{"compound": "tetragonal Ba2Cu2ZnO2Se2", "space_group": "I4/mmm, #139", "method": "r²SCAN", "density [g/cm³]": 6.566, "mean distance to the nearest neighbour [Å]": 2.414, "lattice constant a [Å]": 4.147, "lattice constant c [Å]": 19.32, "mean distance from the Zn site to its 4 nearest neighbours [Å]": 2.074, "measured": "a = 4.209, c = 19.034 Å (295 K, powder X-ray diffraction)"}
{"compound": "NaAlS2", "space_group": "P-4m2", "method": "r²SCAN", "remark": "doubtful", "hole mass (harmonic mean over directions) [m_e]": 1.380}
{"compound": "trigonal Pt3Au2", "space_group": "P-3m1, #164", "system": "biaxially strained by +3% in the (11-20) plane", "method": "PET-OMAD-S (machine-learned potential)", "remark": "without LO-TO splitting", "highest zone-center phonon [cm⁻¹]": 142}
{"compound": "monoclinic Na2MgZnSTe2", "space_group": "Cm, #8", "method": "r²SCAN", "electron effective mass [electron masses]": 0.21}
{"compound": "rhombohedral TiSnPtS6", "space_group": "R3, #146", "system": "P = 2 GPa", "method": "rVV10", "lowest optical phonon at the zone centre (negative if imaginary) [cm⁻¹]": -33.33}
{"compound": "PdIn4Sb", "space_group": "C2/m", "method": "GGA-PBEsol", "lowest optical phonon at the zone centre (negative if imaginary) [cm⁻¹]": -38.69}
{"compound": "monoclinic Zn3In3As2PTe3", "space_group": "Cm, #8", "method": "HISS", "longitudinal speed of sound in a polycrystal [km/s]": 4.258, "transverse speed of sound in a polycrystal [km/s]": 2.350, "elastic Debye temperature [K]": 257.6}
{"compound": "tetragonal MgSc2ZrO", "space_group": "P4/mmm, #123", "method": "WC", "density of states within about 0.2 eV of the Fermi level [states/eV per atom]": 0.623}
{"compound": "tetragonal Co2AlSi", "space_group": "P4/mmm, #123", "method": "r²SCAN", "volume [Å³ per atom]": 10.8}
{"compound": "orthorhombic Ca3SiF2", "space_group": "Cmcm, #63", "method": "PBE0", "elastic Debye temperature [K]": 403.9}
{"compound": "tetragonal K4InBr5", "space_group": "I4/m, #87", "method": "GGA-PBEsol", "hole mass (harmonic mean over directions) [m_e]": 0.717, "shear modulus (Hill average) [GPa]": 7.69, "Young's modulus (Hill average) [GPa]": 19.96, "elastic constant C11 [GPa]": 34.11, "elastic constant C12 [GPa]": 9.87, "elastic constant C13 [GPa]": 5.45}
{"compound": "orthorhombic VRh", "space_group": "Cmmm, #65", "system": "biaxially strained by +3% in the (100) plane", "method": "r²SCAN", "remark": "without LO-TO splitting", "highest zone-center phonon [cm⁻¹]": 327}